Calculated properties

r2SCAN run on Mn₂FeSi (space group F4̄3m, #216) finished: cell volume per atom = 11 Å3/atom
PBE run on Sr2HoBiO6 (space group P21/c) finished: cell volume per atom = 15 Å3/atom
r2SCAN+rVV10 run on O3-NaTiS₂ finished: cell volume per atom = 18 Å3/atom [experiment: volume 17.87 Å³/atom (diffraction)]
r2SCAN+U run on LiMg₅Co₂O₈ (space group Immm, #71) finished: cell volume per atom = 9 Å3/atom
r2SCAN run on Y₅S₇ (space group C2/m, #12) finished: cell volume per atom = 23 Å3/atom
r2SCAN+rVV10 run on Ba2Ca2P2Te (space group R-3m) finished: cell volume per atom = 34 Å3/atom
r2SCAN+U run on CsMnI3 (space group P63/mmc) finished: cell volume per atom = 42 Å3/atom [experiment: volume 40.42 Å³/atom (diffraction)]
r2SCAN+rVV10 run on CaMg₂As₂ (space group P3̄m1, #164) finished: cell volume per atom = 23 Å3/atom [experiment: volume 23.26 Å³/atom (diffraction)]
r2SCAN+U+rVV10 run on VO₂F (space group Cm, #8) finished: cell volume per atom = 11 Å3/atom
r2SCAN run on rutile GeO2 (space group P42/mnm) finished: cell volume per atom = 9 Å3/atom [experiment: volume 9.23 Å³/atom (diffraction)]
r2SCAN+rVV10 run on SrPdS₂ (space group Cmcm, #63) finished: cell volume per atom = 23 Å3/atom
r2SCAN run on ScWN₃ (space group Pna2₁, #33) finished: cell volume per atom = 11 Å3/atom
r2SCAN+U run on NiMnO(PO₄) (space group C2/c, #15) finished: cell volume per atom = 11 Å3/atom
PBE run on ErSi (space group Cmcm) finished: cell volume per atom = 21 Å3/atom [experiment: volume 20.52 Å³/atom (diffraction)]
r2SCAN run on LuYF₆ (space group P1̄, #2) finished: cell volume per atom = 13 Å3/atom
r2SCAN+rVV10 run on KCaBi (space group F4̄3m, #216) finished: cell volume per atom = 40 Å3/atom
r2SCAN+U run on Sr₄Fe₄O₁₁ (space group Cmmm, #65) finished: cell volume per atom = 12 Å3/atom [experiment: volume 12.17 Å³/atom (diffraction)]
r2SCAN run on LiAl2SiBr11 (space group P1) finished: cell volume per atom = 37 Å3/atom
r2SCAN+rVV10 run on YAuSn (space group R3m, #160) finished: cell volume per atom = 24 Å3/atom [experiment: YAuSn (P63mc): volume 22.87 Å³/atom (diffraction)]
r2SCAN run on WRh (space group Pmma, #51) finished: cell volume per atom = 15 Å3/atom
r2SCAN+rVV10 run on RhSnS (space group P2₁/c, #14) finished: cell volume per atom = 19 Å3/atom
r2SCAN run on Ca₂LuRuO₆ (space group Pna2₁, #33) finished: cell volume per atom = 12 Å3/atom
r2SCAN+D4 run on CH₃PCl₃ (space group P1, #1) finished: cell volume per atom = 20 Å3/atom
r2SCAN+rVV10 run on RbAuCl₂ (space group P4/mmm, #123) finished: cell volume per atom = 32 Å3/atom